LaAuInGa2 (Imm2) by r²SCAN+SOC => average volume per atom 22.1 Å³ per atom
W₃Cu₂ (I4/mmm, No. 139) by DFT-LDA => average volume per atom 13.7 Å³ per atom
Sr2Mg2Ag4Al3In (Cm) by r²SCAN => average volume per atom 23.1 Å³ per atom
MgCdZn₂TeSe₃ (Cm, No. 8) by PET-MAD-S 1.6+D3(BJ) (machine-learned potential) => average volume per atom 26.0 Å³ per atom
Si2CGe (P-4m2), at 5 GPa by r²SCAN => average volume per atom 14.5 Å³ per atom
LiSrAs (P-6m2) by SCAN => average volume per atom 24.1 Å³ per atom [measured: LiSrAs (Pnma): volume 23.13 Å³/atom (295 K, diffraction)]
YAsTe (P4/nmm, No. 129), at 4.5 GPa by r²SCAN => average volume per atom 23.8 Å³ per atom
BaNi₂P₂ (I4/mmm, No. 139) by GGA-PBEsol => average volume per atom 17.7 Å³ per atom
CdIrNiPb (F4̄3m, No. 216) by r²SCAN-L => average volume per atom 17.4 Å³ per atom
Ge3Si (P-4m2), -1.5% uniaxial strain along [001] by GFN1-xTB (tight binding) => average volume per atom 23.6 Å³ per atom
Bi₂O₂Te (I4/mmm, No. 139) by GGA-PBEsol => average volume per atom 19.9 Å³ per atom
CaGe₂O₅ (P1̄, No. 2), -2% biaxial strain in the (100) plane by r²SCAN+D3(BJ)-ATM => average volume per atom 11.0 Å³ per atom [measured: unstrained CaGe2O5 (P-1): volume 11.35 Å³/atom (diffraction)]
Ca₃WO₆ (C2/m, No. 12), -3% uniaxial strain along [100] by GGA-PBEsol => average volume per atom 12.7 Å³ per atom [measured: unstrained Ca3WO6 (P21/c): volume 12.91 Å³/atom (diffraction)]
Ga3Al2N3As2 (R3m) by HSE => average volume per atom 15.1 Å³ per atom
Na₂InBiI₆ (R3, No. 146) by r²SCAN => average volume per atom 42.0 Å³ per atom
Hf₆O (P3̄1m, No. 162) by PET-OMAD-S (machine-learned potential) => average volume per atom 19.0 Å³ per atom
Sn₁₁C (P3m1, No. 156) by HSEsol => average volume per atom 30.9 Å³ per atom
BaIrRhB2 (I-4m2) by HSE => average volume per atom 17.5 Å³ per atom
PbRe₂O₆ (P3̄1m, No. 162) by SevenNet-l3i5 (machine-learned potential) => average volume per atom 14.7 Å³ per atom
Hf₆C₂O (P3̄1m, No. 162) by HISS => average volume per atom 15.8 Å³ per atom
Ag₃Sb (Pmmn, No. 59), +1.5% biaxial strain in the (010) plane by HISS+SOC => average volume per atom 19.9 Å³ per atom [measured: unstrained Ag3Sb (Pmmn): volume 19.03 Å³/atom (diffraction)]
Zn₂SCl₂ (P3̄m1, No. 164) by PBEsol+D3 => average volume per atom 18.3 Å³ per atom
LaAgO (P4/nmm, No. 129) by mBEEF => average volume per atom 21.5 Å³ per atom
Rb₂NaAgTiSe₄ (C222, No. 21) by rMS-RPBEl => average volume per atom 34.4 Å³ per atom
ScPd₂Ag (P4/mmm, No. 123) by DFT-LDA => average volume per atom 15.3 Å³ per atom
K₂OsO₂Br₂Cl₂ (Fmmm, No. 69) by GGA-PBEsol => average volume per atom 24.9 Å³ per atom
In3P2As (Cm) by GFN1-xTB (tight binding) => average volume per atom 27.0 Å³ per atom
VNbAs2P2 (Cm) by PET-OMAD-S (machine-learned potential) => average volume per atom 15.6 Å³ per atom
In₃Te₄ (R3̄m, No. 166), -0.5% biaxial strain in the (0001) plane by rVV10 => average volume per atom 32.3 Å³ per atom
MoCu₄ (I4/m, No. 87) by DFT-LDA => average volume per atom 11.8 Å³ per atom
MgHg₃Te₄ (P4̄m2, No. 115) by HSE => average volume per atom 34.9 Å³ per atom
LaZrAs (P4/nmm, No. 129) by HSE => average volume per atom 24.7 Å³ per atom